Computed values

| Crystal | Space group | Case | measured | Method | Calculated band gap [eV] |
|---|---|---|---|---|---|
| TeO2 | P43212 | (001) surface, 9.3 Å film | bulk TeO2 (P41212): optical gap = 3.5 eV | HSE06@PBE | 3.83 |
| TiTaSi4 | Amm2 | (010) surface, 5.3 Å film | - | LDA | 0.00 |
| RbGeCl3 | P21/m | - | optical gap = 3.9 eV (powder, UV-visible absorption edge) | PBE+D3(BJ) | 3.61 |
| Sn2Sb2Se5(010) | Cm | 5.9 Å thin film | - | HSEsol | 1.79 |